BiBa$_5$SbO$_2$ (Cm, no. 8) | LAK | calculated band-gap energy 1.2 eV
Al$_3$GaPt$_4$Sr$_2$ (C222, no. 21), point defect $\mathrm{K_{Sr}}$, substituted fraction x = 1/6 | SevenNet-l3i5 (machine-learned potential) (remark: doubtful: it relaxed to a cell whose proportions differ from the given one's by over 8%) | substitution energy 1.6 eV
(101)-oriented SnGe$_4$ surface (I4$_1$/a, no. 88), d$_{slab}$ = 9.9 Å, hydrogen termination | PBEsol+D3(BJ) | ionization potential (IP) 4.5 eV
CdZn4Te5 (Cm), (010) surface, 6.5 Å film | sX-LDA | E$_{vac}$ − E$_{CBM}$ 3.8 eV
Mn$_2$BaPAs (I4mm, no. 107) | r2SCAN meta-GGA | net spin moment 0.8 Bohr magnetons per atom
Ag2HgSiS4 (Pmn21) | DFT (PBEsol) | average volume per atom 22 Å3/atom
ZrHf$_4$Se$_6$Te$_4$ (P3m1, no. 156), point defect $\mathrm{Sb_{Te}}$ (site 2 of 4), substituted fraction x = 1/12 | rVV10 | substitution energy 1.4 eV
Nb2Mo2S3Se5 (Cm) | r²SCAN+D3(BJ) | average volume per atom 20 Å3/atom
GaSe (P-6m2) | HSE06+D3(BJ) | calculated largest eigenvalue gap in the neighborhood of the Fermi level 1.847 eV | calculated electronic gap between occupied and empty levels 1.847 eV [observed: band gap = 1.99 eV (band-edge photoluminescence peak)]
Ni2GeO4 (Fd-3m), Sc substituting for Ni, 1 in 8 | r2SCAN meta-GGA | total magnetic moment per cell 13.04 μ_B | maximum atom-resolved spin moment 1.660 μ_B
(11$\bar{2}$0)-oriented TaWVC$_3$ surface (P3m1, no. 156), 6.1 Å thick layer | PET-OMAD-S (machine-learned potential) | surface energy 2.9 J m⁻²
TiMo4S8Se2, Fe substituting for Mo (site 2 of 4) in a sheet, 1 in 8 | HSE06 hybrid DFT (remark: doubtful) | ionization potential (IP) 5.4 eV
YI$_3$, neutral point defect $\mathrm{Vac_{I}}$ (2-fold site) in a sheet, 32-atom supercell, I-rich conditions | DFT-LDA (remark: doubtful: it includes the strain energy of another functional's geometry) | E$_f$ 3.5 eV
(010)-oriented Nb$_3$TaTi$_2$ surface (P$\bar{1}$, no. 2), 10.7 Å thick layer | r2SCAN meta-GGA | work function 3.7 eV
NiCaN (P4$_2$/mmc, no. 131), point defect $\mathrm{B_{N}}$, substituted fraction x = 1/8 | r2SCAN meta-GGA | unit-cell edge length a 3.556 Å | c-axis lattice parameter 7.062 Å | average distance from the dopant site to its 2 nearest neighbors 1.797 Å | volumetric strain based on volume per atom 2.158 %
CdK$_2$Cl$_4$ (C2/m, no. 12) | HSE06 hybrid DFT | average volume per atom 28 Å3/atom
BaPt4In (F-43m), neutral He interstitial, 24-atom cell, from the pure elements | HSE06 hybrid DFT (remark: doubtful: it includes the strain energy of another functional's geometry) | E$_f$ 2.7 eV
(11$\bar{2}$0)-oriented Ni$_2$ZrCaSb$_2$ surface (R3m, no. 160), 4.3 Å thick layer | HSE06 hybrid DFT | calculated direct band gap 1.095 eV
B-Ta$_2$O$_5$, point defect $\mathrm{Na_{Ta}}$, substituted fraction x = 1/8 | vdW-DF2 | calculated electronic gap between occupied and empty levels 0.425 eV
Mo$_4$WS$_{10}$ (Cm, no. 8) | PET-OMat-S+D3(BJ) (machine-learned potential) | Hill-averaged shear modulus G$_H$ 36.65 GPa | modulus of elasticity (Hill average) 90.82 GPa | Hill-averaged Poisson ratio 0.239
SnPd$_2$Ca, film with its surfaces parallel to the (001) planes, thickness: approx. 11 Å, indexing: ordered cell, substitution: Sr for outermost Ca | DFT (PBEsol) | average nearest-neighbor distance 2.759 Å | height difference Δz between the highest and lowest atoms 8.972 Å | distance from a substituent to the closest unsubstituted atom of the slab 2.988 Å
ZnMgO$_2$ (Cmmm, no. 65), neutral point defect $\mathrm{Vac_{O}}$ (site 3 of 4), calculated in a cell of 24 atoms | LC-ωPBE | calculated largest eigenvalue gap in the neighborhood of the Fermi level 6.711 eV | calculated electronic gap between occupied and empty levels 6.711 eV [observed: Mg0.5Zn0.5O (alloy): band gap = 4.5 eV (film)]
Cu2ZnGeTe4 (I-4), Ga substituting for Cu (site 1 of 2), 1 in 10 | HSE06 hybrid DFT (remark: doubtful: it includes the strain energy of another functional's geometry) | substitution energy 1.0 eV
Sn$_5$Cd$_4$GeO$_{16}$ (P$\bar{1}$, no. 2), neutral point defect $\mathrm{Sn_{i}}$, calculated in a cell of 26 atoms | GW (G₀W₀@r²SCAN) | calculated largest eigenvalue gap in the neighborhood of the Fermi level 1.654 eV | calculated electronic gap between occupied and empty levels 1.654 eV